Q: What does PET-OMat-S (machine-learned potential) give for rock-salt SrS (space group Fm-3m) (at 6 GPa)?
A: The directionally averaged lattice thermal conductivity κ_L at room temperature is 21.80 W/mK and the isotopically pure lattice thermal conductivity κ_pure at room temperature, averaged over x, y and z is 22.14 W/mK.

Q: What does PET-MAD-S 1.6 (machine-learned potential) give for KNa2Sb (space group Fm-3m) (3 GPa)?
A: The directionally averaged lattice thermal conductivity κ_L at room temperature is 3.346 W/mK and the isotopically pure lattice thermal conductivity κ_pure at room temperature, averaged over x, y and z is 3.357 W/mK.

Q: What does PET-MAD-S 1.6 (machine-learned potential) give for MgPbSe2 (space group R-3m)?
A: The directionally averaged lattice thermal conductivity κ_L at room temperature is 1.545 W/mK, the lattice thermal conductivity κ_⊥ (normal to c) at room temperature is 1.462 W/mK, the c-axis phonon thermal conductivity κ_ph at room temperature is 1.709 W/mK and the isotopically pure lattice thermal conductivity κ_pure at room temperature, averaged over x, y and z is 1.553 W/mK.

Q: What does PET-MAD-S 1.6 (machine-learned potential) give for TiSiC2 (space group P3m1) (remark: doubtful)?
A: The directionally averaged lattice thermal conductivity κ_L at room temperature is 112.0 W/mK, the lattice thermal conductivity κ_⊥ (normal to c) at room temperature is 118.8 W/mK, the c-axis phonon thermal conductivity κ_ph at room temperature is 98.24 W/mK and the isotopically pure lattice thermal conductivity κ_pure at room temperature, averaged over x, y and z is 122.0 W/mK.

Q: What does PET-OMat-S (machine-learned potential) give for YNiSb (space group F-43m) (3 GPa)?
A: The directionally averaged lattice thermal conductivity κ_L at room temperature is 9.724 W/mK and the isotopically pure lattice thermal conductivity κ_pure at room temperature, averaged over x, y and z is 10.02 W/mK.
Experimentally, YNiSb (F-43m) at ambient pressure has a thermal conductivity of 2.3 W/(m K) (300 K, lattice part).

Q: What does PET-OMAD-S (machine-learned potential) give for LiBSiO4 (space group I-4) ((001)-plane biaxial strain: -0.8%)?
A: The directionally averaged lattice thermal conductivity κ_L at room temperature is 23.44 W/mK, the lattice thermal conductivity κ_⊥ (normal to c) at room temperature is 23.93 W/mK, the c-axis phonon thermal conductivity κ_ph at room temperature is 22.46 W/mK and the isotopically pure lattice thermal conductivity κ_pure at room temperature, averaged over x, y and z is 23.93 W/mK.

Task: estimate the PET-OMat-S+D3(BJ) (machine-learned potential) result for Al3P2Sb (space group I-4m2) (+0.8% biaxial strain in the (001) plane).
Answer: directionally averaged lattice thermal conductivity κ_L at room temperature 25.09 W/mK, lattice thermal conductivity κ_⊥ (normal to c) at room temperature 30.13 W/mK, c-axis phonon thermal conductivity κ_ph at room temperature 15.01 W/mK and isotopically pure lattice thermal conductivity κ_pure at room temperature, averaged over x, y and z 25.36 W/mK

Task: estimate the PET-OMat-S (machine-learned potential) result for GeS2-II.
Answer: directionally averaged lattice thermal conductivity κ_L at room temperature 6.017 W/mK, lattice thermal conductivity κ_⊥ (normal to c) at room temperature 5.603 W/mK, c-axis phonon thermal conductivity κ_ph at room temperature 6.845 W/mK and isotopically pure lattice thermal conductivity κ_pure at room temperature, averaged over x, y and z 6.151 W/mK

Q: What does PET-OMAD-S (machine-learned potential) give for orthorhombic FeS2 (10 GPa)?
A: The directionally averaged lattice thermal conductivity κ_L at room temperature is 89.75 W/mK and the isotopically pure lattice thermal conductivity κ_pure at room temperature, averaged over x, y and z is 96.50 W/mK.
In experiments on FeS2 (Pa-3) at ambient pressure, the thermal conductivity is 48 W/(m K) (300 K, steady-state longitudinal heat flow).

Q: What does PET-OMat-S (machine-learned potential) give for InAlP2 (space group P-4m2)?
A: The directionally averaged lattice thermal conductivity κ_L at room temperature is 34.46 W/mK, the lattice thermal conductivity κ_⊥ (normal to c) at room temperature is 38.81 W/mK, the c-axis phonon thermal conductivity κ_ph at room temperature is 25.75 W/mK and the isotopically pure lattice thermal conductivity κ_pure at room temperature, averaged over x, y and z is 34.55 W/mK.

Task: estimate the GGA-PBEsol result for ordered Mg0.5Zn0.5O (space group R-3m) (remark: doubtful).
Answer: directionally averaged lattice thermal conductivity κ_L at room temperature 10.62 W/mK, c-axis phonon thermal conductivity κ_ph at room temperature 9.040 W/mK and isotopically pure lattice thermal conductivity κ_pure at room temperature, averaged over x, y and z 10.90 W/mK

Q: What does PET-MAD-S 1.6 (machine-learned potential) give for magnesite (MgCO3) (space group R-3c) (3 GPa)?
A: The directionally averaged lattice thermal conductivity κ_L at room temperature is 19.92 W/mK, the lattice thermal conductivity κ_⊥ (normal to c) at room temperature is 19.49 W/mK, the c-axis phonon thermal conductivity κ_ph at room temperature is 20.78 W/mK and the isotopically pure lattice thermal conductivity κ_pure at room temperature, averaged over x, y and z is 20.40 W/mK.
Experimentally, MgCO3 (magnesite, R-3c) at ambient pressure has a thermal conductivity of 5.83 W/(m K) (polycrystal, 298 K, average over crystal orientations), a thermal conductivity of 5.84 W/(m K) (293 K) and a thermal conductivity of 5.83 W/(m K) (polycrystal, 298 K).

Q: What does PET-OMAD-S (machine-learned potential) give for zinc-blende ZnS (space group F-43m) (+2% biaxial strain in the (001) plane)?
A: The directionally averaged lattice thermal conductivity κ_L at room temperature is 39.33 W/mK, the lattice thermal conductivity κ_⊥ (normal to c) at room temperature is 38.81 W/mK, the c-axis phonon thermal conductivity κ_ph at room temperature is 40.35 W/mK and the isotopically pure lattice thermal conductivity κ_pure at room temperature, averaged over x, y and z is 44.38 W/mK.
When ZnS (cubic, F-43m) is measured, the thermal conductivity is 27 W/(m K) (single crystal, undoped). When unstrained ZnS (cubic, F-43m) is measured, the thermal conductivity is 0.27 W/(cm K) (300 K). When unstrained ZnS (sphalerite, F-43m) is measured, the thermal conductivity is 26.6 W/(m K).

Task: estimate the GGA-PBEsol result for ordered Al0.25In0.75P (space group P-43m).
Answer: directionally averaged lattice thermal conductivity κ_L at room temperature 36.23 W/mK and isotopically pure lattice thermal conductivity κ_pure at room temperature, averaged over x, y and z 36.46 W/mK

Q: What does PET-OMAD-S (machine-learned potential) give for ordered Ga0.5Al0.5N (space group P3m1)?
A: The directionally averaged lattice thermal conductivity κ_L at room temperature is 165.5 W/mK, the lattice thermal conductivity κ_⊥ (normal to c) at room temperature is 185.1 W/mK, the c-axis phonon thermal conductivity κ_ph at room temperature is 126.2 W/mK and the isotopically pure lattice thermal conductivity κ_pure at room temperature, averaged over x, y and z is 177.7 W/mK.

Q: What does PET-OMat-S (machine-learned potential) give for akimotoite (MgSiO3) (space group R-3)?
A: The directionally averaged lattice thermal conductivity κ_L at room temperature is 20.26 W/mK, the lattice thermal conductivity κ_⊥ (normal to c) at room temperature is 22.28 W/mK, the c-axis phonon thermal conductivity κ_ph at room temperature is 16.21 W/mK and the isotopically pure lattice thermal conductivity κ_pure at room temperature, averaged over x, y and z is 20.60 W/mK.
When MgSiO3 (enstatite, Pbca) is measured, the thermal conductivity is 4.34 W/(m K) (293 K) and the thermal conductivity is 4.5 W/(m K) (298 K, average of literature measurements, mostly 20-35 C).

Q: What does PET-MAD-S 1.6 (machine-learned potential) give for ordered ZnTe0.75S0.25 (space group P-43m)?
A: The directionally averaged lattice thermal conductivity κ_L at room temperature is 12.86 W/mK and the isotopically pure lattice thermal conductivity κ_pure at room temperature, averaged over x, y and z is 13.45 W/mK.

Q: What does PET-MAD-S 1.6 (machine-learned potential) give for rutile ZnF2?
A: The directionally averaged lattice thermal conductivity κ_L at room temperature is 7.276 W/mK, the lattice thermal conductivity κ_⊥ (normal to c) at room temperature is 6.484 W/mK, the c-axis phonon thermal conductivity κ_ph at room temperature is 8.861 W/mK and the isotopically pure lattice thermal conductivity κ_pure at room temperature, averaged over x, y and z is 7.352 W/mK.

Task: estimate the PET-MAD-S 1.6 (machine-learned potential) result for Mg2SiO4 (space group Fd-3m) ((001)-plane biaxial strain: +0.8%).
Answer: directionally averaged lattice thermal conductivity κ_L at room temperature 25.42 W/mK, lattice thermal conductivity κ_⊥ (normal to c) at room temperature 24.58 W/mK, c-axis phonon thermal conductivity κ_ph at room temperature 27.10 W/mK and isotopically pure lattice thermal conductivity κ_pure at room temperature, averaged over x, y and z 26.09 W/mK
In the lab, unstrained Mg2SiO4 (forsterite, Pnma) shows a thermal conductivity of 3 W/(m K) (ceramic, 298 K), a thermal conductivity of 5.13 W/(m K) (295 K) and a thermal conductivity of 3 W/(m K) (ceramic, approximate typical value).

Q: What does PET-OMat-S (machine-learned potential) give for zinc-blende ZnSe (space group F-43m)?
A: The directionally averaged lattice thermal conductivity κ_L at room temperature is 15.96 W/mK and the isotopically pure lattice thermal conductivity κ_pure at room temperature, averaged over x, y and z is 16.80 W/mK.
Experimentally, it has a thermal conductivity of 18 W/(m K) (300 K, CVD material).

Q: What does PET-OMAD-S (machine-learned potential) give for alpha-Li2O (4 GPa)?
A: The directionally averaged lattice thermal conductivity κ_L at room temperature is 25.42 W/mK and the isotopically pure lattice thermal conductivity κ_pure at room temperature, averaged over x, y and z is 26.44 W/mK.

Q: What does PET-OMat-S (machine-learned potential) give for 2H-SiC ((0001)-plane biaxial strain: -0.8%)?
A: The directionally averaged lattice thermal conductivity κ_L at room temperature is 452.1 W/mK, the lattice thermal conductivity κ_⊥ (normal to c) at room temperature is 482.9 W/mK, the c-axis phonon thermal conductivity κ_ph at room temperature is 390.5 W/mK and the isotopically pure lattice thermal conductivity κ_pure at room temperature, averaged over x, y and z is 512.4 W/mK.
Measurements on SiC (6H, P63mc) find a thermal conductivity of 4.9 W/(cm K) (single crystal, in the basal plane, 300 K, n-type, N impurity 1e17 per cm3, longitudinal heat flow). Measurements on unstrained SiC (6H, P63mc) find a thermal conductivity of 273 W/(m K) (single crystal, along c, 300 K, semi-insulating). Measurements on unstrained SiC (phase not stated) find a thermal conductivity of 4.9 W/(cm K) (substrate).

Task: estimate the PET-OMAD-S+D3(BJ) (machine-learned potential) result for MgAl2O4 spinel (space group Fd-3m) (-4.5% biaxial strain in the (001) plane).
Answer: directionally averaged lattice thermal conductivity κ_L at room temperature 32.56 W/mK, lattice thermal conductivity κ_⊥ (normal to c) at room temperature 33.69 W/mK, c-axis phonon thermal conductivity κ_ph at room temperature 30.32 W/mK and isotopically pure lattice thermal conductivity κ_pure at room temperature, averaged over x, y and z 33.00 W/mK
Experimentally, unstrained MgAl2O4 (Fd-3m) has a thermal conductivity of 15 W/(m K) (ceramic). Experimentally, unstrained MgAl2O4 (spinel, Fd-3m) has a thermal conductivity of 14.6 W/(m K) (300 K) and a thermal conductivity of 0.15 W/(cm K), or 15 W/(m K) (single crystal, 298 K).

Task: estimate the PET-OMat-S+D3(BJ) (machine-learned potential) result for ordered AlP0.5Sb0.5 (space group P-4m2).
Answer: directionally averaged lattice thermal conductivity κ_L at room temperature 32.31 W/mK, lattice thermal conductivity κ_⊥ (normal to c) at room temperature 35.01 W/mK, c-axis phonon thermal conductivity κ_ph at room temperature 26.91 W/mK and isotopically pure lattice thermal conductivity κ_pure at room temperature, averaged over x, y and z 32.97 W/mK